Computed values

Compound; Space group; System; Method; Remark; Result; experimental value
CaRh3Sn2; P6mm; neutral Sn-on-Rh antisite, 36-atom cell, from the pure elements; HSE06; doubtful: it includes the strain energy of another functional's geometry; ΔEf 1.24 eV; -
CHf2Sn(11-20) slab; No. 160; slab thickness = 4.9 Å; SevenNet-0 (machine-learned potential); -; E_surf 1.77 J m-2; -
Fe3MoSi2; No. 123; -; PBEsol; -; "reflectance (589 nm) 56.39 %; n(589 nm) 3.809; optical constant k at λ = 589 nm 3.437; n(193 nm) 2.337; optical constant k at λ = 193 nm 2.054"; -
GaInNSb(100) slab; No. 31; slab thickness = 7.6 Å; LDA; doubtful: it includes the strain energy of another functional's geometry; E_surf 0.46 J m-2; -
post-perovskite MgO3Si; -; bromine replacing oxygen (site 2 of 2), 1-in-36 replacement; PBEsol; -; substitution energy E_sub 9.83 eV; -
ordered In0.8Al0.2P0.4As0.6(010) slab; No. 8; slab thickness = 8.4 Å; HSE06; -; "average nearest-neighbor distance 2.498 Å; distance between the top and bottom atomic planes of the slab 7.088 Å; closest atom–atom distance 2.322 Å"; -
CsCuBr3; C2221; neutral Cs vacancy (18-fold site), 40-atom cell; SOGGA; doubtful: a missing or small moment may come from starting with too little spin, or none; "computed largest energy gap near the Fermi level 0.300 eV; computed energy gap between occupied and unoccupied states 0.000 eV"; undoped CsCuBr3 (orthorhombic, face-sharing octahedral dimers, C2221): band gap = 1.8 eV (powder, 300 K, diffuse reflectance UV-Vis)
ordered In0.25Ga0.75Sb; No. 160; neutral vacant gallium site (site 6 of 6), 48 atoms/cell; PBEsol; -; "mean radial shift ⟨Δr⟩ of the defect's first neighbours (negative if inward) -0.477 Å; maximum displacement of a host atom from its unrelaxed position 1.821 Å"; -
HfN6NbZr4; No. 156; selenium replacing nitrogen (site 6 of 6), 1-in-18 replacement; TM; -; density of states within about 0.4 eV of the Fermi energy 0.342 states/eV per atom; -
BrCsHgI2(110) slab; No. 11; slab thickness = 10.2 Å; HSE06; -; computed Eg 3.61 eV; -
Al3Ca3Ge2Pd(10-10) slab; No. 189; slab thickness = 6.0 Å; WC; -; E_vac − EF 2.77 eV; -
AgTi2Zr3; No. 123; -; BLYP; -; density of states within about 0.2 eV of the Fermi energy 1.245 states/eV per atom; -